Crystal  Space group  System  Theory  Cell volume per atom [Å^3/atom]  lab value
cristobalite-type GaO4P  C2221, #20  -  vdW-DF2  14.6  volume 13.89 Å³/atom (diffraction)
Hf3TiPb2  Fmm2  -  WC  21.9  -
C2IrLa  Cmcm, #63  -  PET-OMat-S (machine-learned potential)  14.6  -
Br6GaGeRb  P312, #149  -  DFT (LDA)  32.5  -
ordered Sn2.5Ge0.5C2  Imm2, #44  -  DFT-r2SCAN  18.1  -
Ge6PbSi  I-4, #82  (001) biaxial strain, ε = +2%  GFN1-xTB (tight binding)  26.2  -
CrKO2  Cmcm, #63  -  DFT-r2SCAN  11.9  CrKO2 (R-3m): volume 11.97 Å³/atom (diffraction)
In2ZnZr  P4/mmm, #123  -  DFT-r2SCAN  20.0  -
HfMoN4Zr2  P2/m, #10  -  DFT-PBEsol  11.2  -
PdTa4  Fmmm, #69  -  PET-OMAD-S (machine-learned potential)  17.0  -
CHf2N3Ti2  Pmm2, #25  -  DFT-PBEsol  10.6  -
C6Cs2N6RuZn  Fm-3m, #225  -  DFT-PBEsol  18.4  -
Ge2LiNa3Se8Zn2  P1, #1  -  DFT-PBEsol  26.0  -
Sr4ZnIn  P4/mmm  +2.4% uniaxial strain along [001]  r2SCAN+SOC  39.5  -
Hg2S2Te3Zn3  R3m, #160  -  r2SCAN+rVV10  26.9  -
SnGeSi4  P3m1  +0.8% uniaxial strain along [0001]  PET-MAD-S 1.6 (machine-learned potential)  22.9  -